Simulation summary

Task: estimate the PBEsol result for orthorhombic lutetium technetium phosphide (LuTc4P2) (Cmmm, no. 65).
Answer: phonon-limited TCR at room temperature 0.39 % per K

Task: estimate the r2SCAN result for cubic TiCoIrBe intermetallic (F-43m, no. 216).
Answer: minimum plasma frequency over all directions 1.18 eV, largest plasma energy ħω_p along any direction 1.18 eV, rms group velocity of electrons at the Fermi energy 3.05 10⁵ m/s, ρλ figure of merit 119.1 10⁻¹⁶ Ω m², resistivity–mean free path product along the most favorable axis 119.1 10⁻¹⁶ Ω m² and ρλ along the worst axis 119.1 10⁻¹⁶ Ω m²

Q: What does r2SCAN give for tetragonal BaMgSn3 intermetallic (I4mm, no. 107)?
A: The volumetric mass density is 5.53 g/cm3, the energy above the lowest-energy combination of other phases is 73 meV atom⁻¹, the E_coh per atom is 3.13 eV per atom and the N(EF) is 0.38 per eV per atom.

Task: estimate the r2SCAN result for orthorhombic cesium silver bromide (CsAgBr2) (Cmcm, no. 63).
Answer: volumetric mass density 4.83 g/cm3 and energy above the lowest-energy combination of other phases -1 meV atom⁻¹

Task: estimate the HSE06 result for BaCaTe2S6 (R3).
Answer: theoretical Eg 2.0 eV

Q: What does r2SCAN give for tetragonal strontium zinc nitride (Sr2ZnN2) (I4/mmm, no. 139)?
A: The volumetric mass density is 4.70 g/cm3 and the E_coh per atom is 3.65 eV per atom.

Task: estimate the r2SCAN result for tetragonal LiMgHg intermetallic (I4mm, no. 107).
Answer: volumetric mass density 6.81 g/cm3, energy above the lowest-energy combination of other phases 35 meV atom⁻¹, E_coh per atom 1.53 eV per atom and N(EF) 0.28 per eV per atom

Q: What does r2SCAN give for tetragonal gallium tin germanide (GaSn8Ge) (I-4, no. 82)?
A: The volume is 33 Å^3/atom.

Q: What does r²SCAN+rVV10 give for monoclinic CsSiPTe (C2, no. 5)?
A: The ΔEf is -0.6 eV per atom.

Task: estimate the PBEsol, Reuss's bound at 300 K result for cubic radium zirconium oxide (RaZrO3) (Pm-3m, no. 221).
Answer: bulk modulus in the Reuss approximation at room temperature calculated with the PBEsol functional 155 GPa

Task: estimate the r2SCAN result for CsRbH2 (P4/mmm).
Answer: ΔEf -0.2 eV per atom

Q: What does r²SCAN+rVV10 give for tetragonal scandium telluride (ScTe) (P4/nmm, no. 129)?
A: The volume is 25 Å^3/atom.
As measured, ScTe (P63/mmc) has a volume of 24.71 Å³/atom (293 K, diffraction).